| Crystal | Symmetry | Case | Theory | Result | measured |
|---|---|---|---|---|---|
| Mn₃Co₃B₂ | P2₁ | - | r²SCAN | maximum magnetic moment on an individual atom 3.17 μ_B; magnetization 1.95 T; unsigned degree of spin polarisation at EF 46 %; energetic preference for ferromagnetism over the lowest-lying alternative ordering 37 meV per magnetic atom | - |
| Na₃FeF₆ (trisodium hexafluoroferrate) | P2₁/c | - | r²SCAN | ΔEf -2.89 eV per atom | - |
| KMg₂PS | P3m1 | - | r²SCAN | magnetization M 0.00 μB per atom | - |
| K₃AsS₄ (potassium tetrathioarsenate) | I4̄3m | - | HSE06 | computed E_gap 3.24 eV | - |
| Cs₂BeSiO₄ | Imm2 | - | r2SCAN+rVV10 | ρ 4.31 g/cm3; formation energy with respect to competing phases 33 meV/atom; cohesive energy Ec 5.34 eV per atom | - |
| Ta₅C₃S₄ | P3m1 | - | PBE | average volume per atom 16.4 Å³/atom | - |
| GdB2C | Pmma | - | r²SCAN | average volume per atom 11.5 Å³/atom | - |
| CaFeGeO5 | C2/c | - | r²SCAN | maximum magnetic moment on an individual atom 3.02 μ_B; magnetization 0.00 T; energetic preference for ferromagnetism over the lowest-lying alternative ordering -33 meV per magnetic atom | - |
| BaY₂MnS₅ | I4/mcm | - | r²SCAN | ΔEf -2.11 eV per atom | - |
| LaMn₂AsF₄ | Pmmm | - | r2SCAN+U | maximum magnetic moment on an individual atom 3.99 μ_B; magnetization 0.00 T; energetic preference for ferromagnetism over the lowest-lying alternative ordering -106 meV per magnetic atom | - |
| BaSn₂S₄ | Ama2 | - | r²SCAN | average volume per atom 29.2 Å³/atom | - |
| Cs2Sn4Se9 | C2 | - | r²SCAN | ρ 4.65 g/cm3; formation energy with respect to competing phases 35 meV/atom; cohesive energy Ec 3.15 eV per atom | - |
| Ba2BiOsO6 | R-3 | - | r²SCAN | maximum magnetic moment on an individual atom 1.38 μ_B; magnetization 0.00 T; energetic preference for ferromagnetism over the lowest-lying alternative ordering -27 meV per magnetic atom | - |
| LiMn3C | Pm-3m | - | r²SCAN | ρ 4.69 g/cm3; formation energy with respect to competing phases 59 meV/atom; cohesive energy Ec 3.79 eV per atom; total DOS at the Fermi energy 0.48 per eV per atom | - |
| CrNbF₆ | P1̄ | - | r2SCAN+U | average volume per atom 14.5 Å³/atom | CrNbF6 (I4/mmm): volume 16.22 Å³/atom (293 K, diffraction) |
| MgV2O6 | I4/mmm | - | r²SCAN | magnetization M 0.00 μB per atom | - |
| Cd₂SiS₄ | P4̄2m | - | r²SCAN | ΔEf -0.77 eV per atom | - |
| NbNI | Pmmn | - | r2SCAN+rVV10 | ΔEf -0.95 eV per atom | - |
| ZnZrN₂ | Pna2₁ | - | HSE06 | computed min. direct gap 4.05 eV | - |
| alpha-MoCl3 | C2/m | no spin | r2SCAN+D4 | average volume per atom 22.2 Å³/atom | MoCl3 (C2/m): volume 22.22 Å³/atom (diffraction) |
| AgMg₂F₇ | P1̄ | - | r²SCAN | magnetization M 0.00 μB per atom | - |
| A-gadolinium sesquioxide | - | - | r²SCAN | ρ 8.48 g/cm3; formation energy with respect to competing phases 30 meV/atom; cohesive energy Ec 7.00 eV per atom | Gd2O3 (phase not stated): density 7.41 g/cm³ (theoretical (fully dense)) |
| Zr₂Ni₃Rh₃ | Pmmm | - | r²SCAN | magnetization M 0.23 μB per atom | - |
| GdFe₂B₂ | I4/mmm | - | r²SCAN | ρ 7.85 g/cm3; cohesive energy Ec 5.45 eV per atom; total DOS at the Fermi energy 0.33 per eV per atom | - |
| MnF₂ (manganous fluoride) | P3̄1m | - | PBE | ΔEf -2.30 eV per atom | MnF2 (P42/mnm): formation enthalpy -803 kJ/mol (298 K) |
| ScMgPt₂ | I4/mmm | - | r²SCAN | average volume per atom 16.6 Å³/atom | - |
| orthorhombic Pd₂Sn | - | - | PBE | ΔEf -0.53 eV per atom | - |
| CsVO₃ (cesium vanadium trioxide) | Pbcm | - | PBE | computed min. direct gap 3.01 eV | - |
| La2CrReO8 | P-1 | - | r²SCAN | ρ 6.94 g/cm3; formation energy with respect to competing phases 123 meV/atom; cohesive energy Ec 6.14 eV per atom | - |
| LiMnSe₂ | P3̄m1 | - | r²SCAN | average volume per atom 19.0 Å³/atom | - |
| Co₂B₂O₅ (cobalt pyroborate) | C2 | - | r²SCAN | maximum magnetic moment on an individual atom 2.40 μ_B; magnetization 0.00 T; energetic preference for ferromagnetism over the lowest-lying alternative ordering -31 meV per magnetic atom | - |
| HfBr₄ (hafnium(IV) bromide) | P2/c | - | r2SCAN+rVV10 | ρ 5.21 g/cm3; formation energy with respect to competing phases -382 meV/atom; cohesive energy Ec 4.09 eV per atom | HfBr4 (Pa-3): cohesive energy 3.92 eV per atom (heats of formation); HfBr4 (cubic, Pa-3): density 5.09 g/cm³ (theoretical density from lattice) |